DFT results

NaYO2 (C2/c); HSE06; calculated largest energy gap near the Fermi level 6.008 eV; calculated E_LUMO − E_HOMO 6.008 eV
davemaoite (CaSiO3) (Pm-3m), point defect Sr_Ca, 1 out of 8; r²SCAN+D3(BJ)-ATM+SOC; calculated largest energy gap near the Fermi level 4.840 eV; calculated E_LUMO − E_HOMO 4.840 eV
TlGaO2 (C2/m), point defect Si_Ga, 1 out of 6; HSE06; calculated largest energy gap near the Fermi level 1.790 eV; calculated E_LUMO − E_HOMO 0.000 eV
zircon-type ScVO4 (I41/amd); RS-DDH; calculated largest energy gap near the Fermi level 4.640 eV; calculated E_LUMO − E_HOMO 4.640 eV; vs experimental value: optical gap 3.49 eV (77 K, lowest band of the luminescence excitation spectrum)
Ge2N2O (Cmc21); PBEsol; calculated largest energy gap near the Fermi level 2.759 eV; calculated E_LUMO − E_HOMO 2.759 eV
spinel Mg2SiO4; HSE06; calculated largest energy gap near the Fermi level 6.994 eV; calculated E_LUMO − E_HOMO 6.994 eV; vs experimental value: Mg2SiO4 (forsterite, Pnma): band gap 8.7 eV (300 K, normal-incidence specular reflectance)
rock salt AgCl (Fm-3m); HSE06; calculated largest energy gap near the Fermi level 2.447 eV; calculated E_LUMO − E_HOMO 2.447 eV; vs experimental value: band gap 3.3 eV (face-centred cubic)
KTcO3 (P21/m); MS1; calculated largest energy gap near the Fermi level 1.446 eV; calculated E_LUMO − E_HOMO 1.446 eV
In5GaSb6 (Pmm2); HSE06; calculated largest energy gap near the Fermi level 0.295 eV; calculated E_LUMO − E_HOMO 0.295 eV
HfSnS2Se2 (C2), point defect S_Sn^{×}, 24-atom simulation cell; r²SCANh; calculated largest energy gap near the Fermi level 0.683 eV; calculated E_LUMO − E_HOMO 0.683 eV
3R-AgInO2, point defect Sc_Ag, 1 out of 7; HSE06; calculated largest energy gap near the Fermi level 1.274 eV; calculated E_LUMO − E_HOMO 0.495 eV; vs experimental value: undoped AgInO2 (R-3m): band gap 2.0 eV
As2Se3 (C2/m); HSE06; calculated largest energy gap near the Fermi level 1.136 eV; calculated E_LUMO − E_HOMO 1.136 eV; vs experimental value: As2Se3 (amorphous): optical gap 1.76 eV (Tauc plot)
Al2AsSb (I-42d), point defect Ga_Al, 1 out of 20; HSE06; calculated largest energy gap near the Fermi level 1.901 eV; calculated E_LUMO − E_HOMO 1.901 eV
HfSnS3Se (P-1), point defect As_S (site 1 of 3), 1 out of 12; BEEF-vdW; calculated largest energy gap near the Fermi level 0.448 eV; calculated E_LUMO − E_HOMO 0.000 eV
Ag2Al2Se3Te (C2); HSE06; calculated largest energy gap near the Fermi level 2.180 eV; calculated E_LUMO − E_HOMO 2.180 eV
ZnAu2F8 (P21/c); HSE06; calculated largest energy gap near the Fermi level 4.120 eV; calculated E_LUMO − E_HOMO 4.120 eV
Cd3Hg2S4Se (F222), point defect Sb_Cd (site 2 of 2), 1 out of 9; HSE06; calculated largest energy gap near the Fermi level 0.960 eV; calculated E_LUMO − E_HOMO 0.000 eV
LiNbO3-type ZnTiO3 (R3c); TM; calculated largest energy gap near the Fermi level 3.011 eV; calculated E_LUMO − E_HOMO 3.011 eV; vs experimental value: ZnTiO3 (R-3): band gap 3.1 eV
Mg2Sc3GaO8 (Cm), Cl substituting for O (site 5 of 8), 1 in 16; MS1; calculated largest energy gap near the Fermi level 3.701 eV; calculated E_LUMO − E_HOMO 0.000 eV
Cs2PSe5 (P-1), point defect Te_P, 1 out of 4; HSE06; calculated largest energy gap near the Fermi level 1.264 eV; calculated E_LUMO − E_HOMO 0.927 eV; total spin magnetic moment of the cell 1 μ_B; maximum local spin moment 0.274 μ_B
LaLuO3 (Pnma), point defect Hf_Lu, 1 out of 8; DD-RSH-CAM; calculated largest energy gap near the Fermi level 5.690 eV; calculated E_LUMO − E_HOMO 1.871 eV; total spin magnetic moment of the cell 1 μ_B; maximum local spin moment 0.296 μ_B; vs experimental value: LaLuO3 (Pnma): optical gap 5.6 eV (at an unstated temperature, on a single crystal)
scheelite-type YVO4 (I41/a), In substituting for Y, 1 in 4; HSE06; calculated largest energy gap near the Fermi level 4.105 eV; calculated E_LUMO − E_HOMO 4.105 eV; vs experimental value: undoped YVO4 (I41/amd): band gap 3.7 eV (phosphor host, Eu activated)
CdSnO3 (Pnma), point defect Nb_Sn, 1 out of 8; HSE06; calculated largest energy gap near the Fermi level 2.628 eV; calculated E_LUMO − E_HOMO 0.000 eV; vs experimental value: undoped CdSnO3 (Pnma): optical gap 3.0 eV (at an unstated temperature)
In2GaPAs2 (P1), point defect Ga_In^{×} (site 2 of 3), 36-atom simulation cell; HSE06; calculated largest energy gap near the Fermi level 0.875 eV; calculated E_LUMO − E_HOMO 0.875 eV